First-principles data

crystal	symmetry	system	functional	remark	result	expt.
potassium hexabromohafnate	C2/m	-	DFT (PBEsol)	-	calculated energy band gap 3.19 eV	-
iodine(V) fluoride	Cmc2$_1$	-	r²SCAN+D3(BJ)	-	calculated density 3.808 g cm⁻³; average nearest-neighbor distance 1.879 angstrom; cell parameter a 6.560 angstrom; lattice parameter b 6.814 angstrom; c-axis length 8.660 angstrom; average I-site bond length (5 nearest neighbors) 1.889 angstrom	IF5 (C2/c): density 3.75 g/cm³ (273 K)
indium pyrosilicate	C2/m	-2.4% uniaxial strain along [010]	PET-OMAD-S (machine-learned potential)	-	elastic strain energy 2.708 meV atom⁻¹; stress along the uniaxial loading direction (positive for tension) -3.002 GPa	-
C54-titanium disilicide	-	-1.2% uniaxial strain along [001]	SCAN+rVV10	-	mean atomic volume 13.8 Å³/atom	unstrained TiSi2 (Fddd): volume 14.14 Å³/atom (diffraction)
Nb1 O4 W1	Imm2	-	HSE06 hybrid DFT	doubtful: it includes the strain energy of another functional's geometry	formation enthalpy -1.99 eV/atom	-
niobium monophosphide	Cmcm	-	RPA@r²SCAN	-	formation enthalpy -0.79 eV/atom	-
Cs1 H1 Pd2	Fd$\bar{3}$m	-	mBEEF	-	mean atomic volume 19.2 Å³/atom	-
orthorhombic ruthenium diboride	-	-0.5% biaxial strain in the (100) plane	r2SCAN meta-GGA	-	electronic density of states near the Fermi level (within about 0.2 eV) 0.197 states/eV per atom; elastic strain energy 0.950 meV atom⁻¹; mean biaxial stress (tension positive) -3.379 GPa	-